Computed values

NbSiAs in P4/nmm was studied in DFT (PBE), where its V/N equals 16.3 Å3/atom. When NbSiAs (P4/nmm) is measured, the volume is 16.04 Å³/atom (diffraction).
Mg₆SeTe₅ in P3̄m1 was studied in PET-MAD-S 1.6+D3(BJ) (machine-learned potential), where its V/N equals 24.7 Å3/atom.
Within PET-OMat-S (machine-learned potential), In₂S₂Se in C2 is found to have a V/N of 24.2 Å3/atom.
AlCu in R3̄m was studied in DFT (PBEsol), where its V/N equals 13.3 Å3/atom. Measurements on AlCu (C2/m) find a volume of 14.03 Å³/atom (diffraction).
SnTiO4 in Pmmm was studied in DFT (PBEsol), where its V/N equals 11.3 Å3/atom.
PtNiSi₂ in Pmc2₁ was studied in DFT (PBEsol), where its V/N equals 13.3 Å3/atom.
Within DFT (PBEsol), Mg₄Ir₁₀CoNiB₄ in P4/m is found to have a V/N of 12.5 Å3/atom.
Within DFT (PBE), CuPt-ordered InAlP₂ is found to have a V/N of 23.5 Å3/atom.
SnSi₃ in P3m1 was studied in GFN1-xTB (tight binding), where its V/N equals 24.1 Å3/atom.
silver was studied in RPBE, where its V/N equals 19.0 Å3/atom. Measurements on Ag (Fm-3m) find a volume of 16.87 Å³/atom (diffraction).
Within DFT (PBEsol), Ga₄SbAs₃ in P4̄3m is found to have a V/N of 24.1 Å3/atom.
Within MACE-MPA-0 (machine-learned potential), Hf₃C₂N in I4/mmm is found to have a V/N of 12.2 Å3/atom.
TlIn in R3̄m was studied in PET-MAD-S 1.6 (machine-learned potential), where its V/N equals 28.2 Å3/atom.
InGaAlP₃ in Imm2 was studied in DFT (PBE), where its V/N equals 22.6 Å3/atom.
Within PET-MAD-S 1.6 (machine-learned potential), K₂Na₂Pb₂P₃N in Fmm2 is found to have a V/N of 28.6 Å3/atom.
Within MACE-MPA-0 (machine-learned potential), Ba₄ScSbTa₂O₁₂ in P4/mmm is found to have a V/N of 15.0 Å3/atom.
HfZr3O8 in P1 was studied in r2SCAN+D3(BJ)-ATM, where its V/N equals 11.3 Å3/atom.
Within MACE-MPA-0 (machine-learned potential), CaAl₂Si₂ in P3̄m1 is found to have a V/N of 21.0 Å3/atom. In the lab, CaAl2Si2 (P-3m1) shows a volume of 21.11 Å³/atom (diffraction).
CaZn₄Cu in Cmmm was studied in DFT (LDA), where its V/N equals 15.4 Å3/atom.
Within PET-OMat-S+D3(BJ) (machine-learned potential), CuPt-ordered InGaSb₂ is found to have a V/N of 31.9 Å3/atom.
Within DFT (PBEsol), Co3Ni2 in C2/m is found to have a V/N of 10.4 Å3/atom.
Within DFT (PBEsol), SnSi₂ in Cm is found to have a V/N of 24.4 Å3/atom.
InAlSb2 in P-4m2 was studied in TPSS, where its V/N equals 32.7 Å3/atom.
lautite (CuAsS) in Pnma was studied in SevenNet-0 (machine-learned potential), where its V/N equals 19.8 Å3/atom. Experimentally, it has a volume of 19.35 Å³/atom (298 K, diffraction).
Within PET-MAD-S 1.6 (machine-learned potential), indium arsenide is found to have a V/N of 28.4 Å3/atom. Experimentally, it has a volume of 27.79 Å³/atom (diffraction).
NaLiBaSrH₆ in I4̄m2 was studied in SevenNet-l3i5 (machine-learned potential), where its V/N equals 13.3 Å3/atom.
VNbO₄ in Cmmm was studied in DFT (PBEsol), where its V/N equals 10.8 Å3/atom.
MoFeAl in I4mm was studied in EAM (force field), where its V/N equals 14.4 Å3/atom.
zirconium(IV) nitride in I4̄3d was studied in PET-OMat-S (machine-learned potential), where its V/N equals 16.0 Å3/atom.
Within DFT (PBEsol), ScAg₂Al in Fm3̄m is found to have a V/N of 17.2 Å3/atom. Experimentally, it has a volume of 17.68 Å³/atom (diffraction).
TiVO₄ in Pc was studied in DFT (PBEsol), where its V/N equals 10.0 Å3/atom.
Within AM05, Sr₂Hf₂Pb₂As in Cc is found to have a V/N of 27.9 Å3/atom.